Computed values

| Formula | Space group | Case | Method | Remark | Result | experiment |
|---|---|---|---|---|---|---|
| Pd3TeSe5 | P31m | - | rSCAN | - | density of states within about 0.2 eV of the Fermi level 0.380 states/eV per atom | - |
| CdZnSe2 | R3m | - | DFT (PBEsol) | - | lattice constant a 4.134 Å; lattice constant c 20.45 Å; density 5.524 g/cm³; mean distance to the nearest neighbour 2.491 Å; shortest distance from Zn to its first shell of neighbours 2.434 Å; longest distance from Zn to its first shell of neighbours 2.496 Å | - |
| MgZnW2O8 | P2 | at 12 GPa | DFT (PBE) | - | theoretical smallest direct gap 3.171 eV | - |
| RbLiNb2Se6 | R32 | - | PET-MAD-S 1.6 (machine-learned potential) | - | lowest optical phonon at the zone centre (negative if imaginary) -110.5 cm⁻¹ | - |
| yttrium tantalate | P-4m2 | at 1.5 GPa | HSE06@PBE | - | theoretical band gap 4.36 eV | YTaO4 (phase not stated) at ambient pressure: optical gap = 5.0 eV (luminescence excitation spectrum) |
| In3AlO6 | R3 | -2.4% uniaxial strain along [0001] | DFT (PBE) | - | lattice constant a 5.414 Å; lattice constant c 13.91 Å; density 6.596 g/cm³; mean distance to the nearest neighbour 2.012 Å; shortest distance from Al to its first shell of neighbours 1.934 Å; longest distance from Al to its first shell of neighbours 1.997 Å | - |
| TbNiBi2 | P6/mmm | - | DFT (PBE) | - | formation energy -0.31 eV/atom | - |
| Ti4VCN4 | Immm | - | GFN1-xTB (tight binding) | - | lowest optical phonon at the zone centre (negative if imaginary) 147.1 cm⁻¹ | - |
| Bi2Te2Se | - | sheet, +0.75% biaxial strain in its plane | DFT (r2SCAN) | - | ionization potential 5.74 eV | - |
| MgSiO3 | R3c | +1.5% uniaxial strain along [0001] | DFT (PBE) | - | volume 8.7 Å³/atom | unstrained MgSiO3 (Pbca): volume = 10.41 Å³/atom (diffraction) |
| HfV2Si3 | Cmmm | - | PW91 | - | density of states within about 0.2 eV of the Fermi level 0.606 states/eV per atom | - |
| zirconium trichloride | P6_3/mcm | +1% biaxial strain in the (11-20) plane | PBE+D3(BJ) | - | energy relative to the unstrained cell 0.833 meV/atom; mean in-plane stress, positive in tension 0.593 GPa | - |
| nickel | P6_3/mmc | started as P63/mmc | DFT-LDA | doubtful: it includes the strain energy of another functional's geometry | energy relative to the fcc structure 11.73 meV/atom | - |
| InGaSe2Te | R3m | - | vdW-DF-C09 | - | density of states within about 0.2 eV of the Fermi level 0.251 states/eV per atom | - |
| LaOs3Sn2 | P6/mmm | - | DFT (PBE) | - | volume 20.3 Å³/atom | - |
| palladium silicide | P6_3/mmc | - | PET-OMat-S (machine-learned potential) | without LO-TO splitting | highest zone-center phonon 321 cm-1 | - |
| YInGaSb3 | C2/m | - | DFT (PBE) | - | density of states within about 0.4 eV of the Fermi level 0.540 states/eV per atom | - |
| Co12ZnAl3 | P4/mmm | - | DFT (PBE) | - | volume 11.4 Å³/atom | - |
| zirconium silicate | Cmmm | at 3 GPa | DFT-LDA | - | volume 10.0 Å³/atom | ZrSiO4 (I41/amd) at ambient pressure: volume = 10.88 Å³/atom (diffraction) |
| defect stannite ZnIn2Se4 | I-42m | - | HSE06@PBE | - | theoretical smallest direct gap 1.679 eV | ZnIn2Se4 (I-42m): band gap = 1.82 eV (film, 293 K, optical absorption) |
| SRO | Imma | - | vdW-DF-C09 | - | formation energy -2.16 eV/atom | - |
| NiPt | R-3m | - | DFT (PBE) | - | volume 13.6 Å³/atom | - |
| Li2Si | R-3m | -3% uniaxial strain along [0001] | DFT (PBEsol) | - | theoretical band gap 0.00 eV | - |
| corundum-type gallium oxide | - | +1% biaxial strain in the (0001) plane | HSE06@PBE | - | theoretical smallest direct gap 4.342 eV | unstrained Ga2O3 (α (corundum), R-3c): smallest direct gap = 5.3 eV |